crystal	symmetry	system	measured	theory	remark	calculated band gap E_g [eV]
HfFeRhIn	P4̄2m	-	-	HSE06	-	0.00
Ta₃Co₂Ga₃	P6̄2m	-	-	TPSS	-	0.00
YAuOSe	Cmme	-	-	HSE06	-	1.30
NiPd₅Si₃	I4̄m2	uniaxially strained by -0.5% along [100]	-	r2SCAN+rVV10	-	0.00
NiAs-type ScTe	P6₃/mmc	uniaxially strained by -1.6% along [112̄0]	-	HSE06	-	0.00
ordered CdSe₀.₅Te₀.₅	P3m1	-	-	HSE06	-	1.04
L10 FeNi	P4/mmm	+2.4% uniaxial strain along [001]	-	r2SCAN-L	-	0.00
Ge₆SnSe₈	R3̄	sheared by +2.4% between the [11̄00] and [0001] axes	-	HSE06	-	0.85
Cd8SSe7	P3m1	-	-	PBE0	-	2.22
C8H2Cl4O4	C2/m	-	-	DD-r2SCANH	-	6.34
Mo	-	-	band gap 0 eV (a metal, no gap)	M06-SX	-	0.00
Ni2Fe2Co2Pd	Pm	Pm order with 46% unlike pairs	-	HSEsol	-	0.00
Au8Zn2Al	C2/m	-2% biaxial strain in the (100) plane	-	HISS	-	0.00
LaInH₆	R3̄m	in the LaRhH₆ lattice	-	optB86b-vdW	-	0.00
Y₅HfN₆	C2/m	pressure: 5 GPa	-	HSE12s	-	0.00
MgMnCu4Al2	P4/mmm	on the lattice of MgMnCu4Zn2	-	r²SCAN	-	0.00
ordered GaSe₀.₅S₀.₅	R3m	under biaxial strain of +2% in the (0001) plane, other dimensions fixed	-	rev-vdW-DF2	-	0.70
BaLaFeSnO6	Pc	-	-	HSE06	not the ground state	3.22
Nb₆MoPd	Cmmm	-	-	vdW-DF3-opt2	-	0.00
IrGe	Pnma	-	band gap 0 eV (a metal, no gap)	HSE06	-	0.00
ZrRh6Ga	P4/mmm	-	-	WC	-	0.00
MgMnSe₂	P4̄m2	pressure: 3 GPa	-	HSE06	-	2.45
PtPd₃P	C2/m	+1% biaxial strain parallel to (001)	-	mBEEF	-	0.00
In₃Al₃S₂Te₄	Cm	in the In₃Ga₃S₂Te₄ lattice	-	rev-vdW-DF2	-	0.98